Calculated properties

1. Nb2WReS8 in Pmm2, Pmm2 configuration, 57% heteroatomic pairs: rVV10 calculated band gap 0.0 eV
2. TaFeCo4 in F-43m: hybrid DFT (HSE06) calculated band gap 0.0 eV
3. C6H10Cl4N4Sn in P-1: DFT-LDA calculated band gap 1.6 eV
4. Y2Ni3SnGe4 in P-4m2, fixed Y2Ni3AlGe4 cell: hybrid DFT (HSE06) calculated band gap 0.0 eV
5. BaFe2N4O14 in C2/c: DFT (PBEsol) calculated band gap 0.0 eV
6. Y2CuAl in P4/mmm: hybrid DFT (HSE06) calculated band gap 0.0 eV
7. La4SnPTe2 in P2/m: DFT (PBEsol) calculated band gap 0.0 eV
8. WMoO6 in P3m1, P3m1 configuration, 67% heteroatomic pairs: DD-RSH-CAM calculated band gap 4.0 eV
9. Cs4AsI in R-3m: optPBE-vdW calculated band gap 0.0 eV
10. Ag2SiS3 in P21/c, +2% uniaxial strain along [010]: hybrid DFT (HSE06) calculated band gap 2.5 eV
11. Ti2PtNiSi2 in R3m: BLYP calculated band gap 0.9 eV
12. NaBa2O6At in Fm-3m, uniaxial strain ∥ [001]: -1.2%: DSH calculated band gap 4.5 eV
13. VZnCd2Pb3 in C2/m: hybrid DFT (HSE06) (remark: not the ground state) calculated band gap 0.0 eV
14. B20 RuGe in P2_13, uniaxially strained by +1.5% along [001], zero transverse strain: DFT (PBEsol) (remark: doubtful: the gap is so narrow that the bands may be crossed or inverted) calculated band gap 0.1 eV [observed: unstrained RuGe (B20 cubic, P213): band gap 0.15 eV (ceramic, electrical resistivity)]
15. CH3Cl3Sn in Pnma, under 2 GPa pressure: rVV10 calculated band gap 3.1 eV
16. RhSn2 in I4/mcm, +2% biaxial strain in the (001) plane, other dimensions held: MGGAC calculated band gap 0.0 eV [observed: unstrained RhSn2 (C16, I4/mcm): band gap 0 eV (a metal, no gap)]